DFT results

formula  symmetry  observed  method  result
Li5Mn2Ir7Ga6  P-4m2  -  PBE  density ρ 11.58 g/cm^3; energy above the convex hull of competing phases 6 meV per atom; atomization energy per atom 4.55 eV per atom; Fermi-level density of states 0.43 per eV per atom
tetragonal Au2Lu  No. 139  -  r2SCAN  net spin moment 0.00 μB/atom
tetragonal MnCd3Se4  No. 121  -  r2SCAN  atomic volume 27.9 Å³/atom
orthorhombic Rh5Ca2B4  No. 69  volume = 13.54 Å³/atom (diffraction)  PBE  atomic volume 13.8 Å³/atom